formula	space group	functional	remark	theoretical band gap [eV]	lab value
ThFe2P2	I4/mmm	PBE	-	0.00	-
LaS₂Tl	No. 166	r²SCAN+rVV10	-	2.24	-
Ir₂MoO₆	No. 149	DD-r²SCANH with spin-orbit coupling	-	0.81	-
VMoO₅ (vanadyl molybdate)	No. 129	HSE06	-	3.31	VMoO5 (P4/n): optical gap = 0.9 eV (direct allowed plot, lower of two edges, photoacoustic spectroscopy)
Ag₂Br₃	No. 2	HSEsol	-	0.00	-
CoI₃O₉	No. 146	HSE06	-	4.01	-
Ag₄O₇P₂	No. 8	HSE06	-	2.44	-
NaCoCrF6	R3	PBE	-	0.77	-
BaPtSb	No. 194	r²SCAN+rVV10	-	0.00	BaPtSb (P-6m2): band gap = 0 eV (a metal, no gap)
F₅Fe₃O₂	No. 20	r²SCAN+U	-	1.93	-
LaSb₄Sn	No. 11	r²SCAN	-	0.00	-
Ba₃Fe₄O₁₂W	No. 149	r²SCAN+U	-	3.51	-
KOH·3H2O	Amm2	HSE06	-	6.04	-
defect chalcopyrite cadmium thiogallate	-	an optimally tuned hybrid with spin-orbit coupling	-	3.86	band gap = 3.44 eV
NiAuO2	P63/mmc	r²SCAN	-	0.00	-
AlOF	Pmmn	r²SCAN	-	6.58	-
AgF₆GaTl₂	No. 225	an optimally tuned hybrid with spin-orbit coupling	-	6.80	-
ZnBe2N2	P63mc	HSE06	-	3.65	-
AuCsNa₂O₂	No. 58	HSE06	-	3.19	-
M-neodymium niobate	-	HSE06	4f levels left out	5.37	-
CsI₆KSn	No. 143	HSE06	-	1.16	-
ClI₂Na₃	No. 164	HSE06	-	4.44	-
As₂CaCr₂	No. 139	r²SCAN	-	0.00	-
ordered P₂Se₀.₅S₂.₅	No. 20	HSE06	-	2.95	-